- rhombohedral Zn3Hg2Se5 in #160: SevenNet-l3i5 (machine-learned potential) E_form -0.48 eV/atom
- monoclinic Y2InGaAl3P7 in #8: r²SCAN atomic volume 23.9 Å^3/atom
- orthorhombic Ti2MoAl3 in #65: EAM (force field) frequency of the lowest Γ-point optical mode (negative values denote imaginary frequencies) 121.3 cm^-1
- orthorhombic V3InN in #63: BEEF-vdW density of states within about 0.2 eV of the Fermi energy 0.842 states/eV per atom
- tetragonal BaMn2Pb2 in #139, same cell size and shape as BaMn2Sn2: GGA-PBEsol ⟨d_NN⟩ 2.861 Å, ⟨d_NN⟩ (Pb site, 5-fold coordination) 2.745 Å
- monoclinic Hg2SO4 in #13, uniaxial strain ∥ [010]: -2.4%: r2SCAN+D3(BJ) atomic volume 16.5 Å^3/atom; vs expt.: unstrained Hg2SO4 (P2/c): volume = 16.59 Å³/atom (295 K, diffraction)
- monoclinic Cd3Be2STe4 in #8: HSE calculated band-gap energy 2.00 eV
- trigonal W2VS4Te2 in #156: PBEsol+SOC density of states within about 0.2 eV of the Fermi energy 0.285 states/eV per atom, maximum local spin moment 0.629 Bohr magnetons, maximum absolute site-resolved orbital moment m_orb 0.016 Bohr magnetons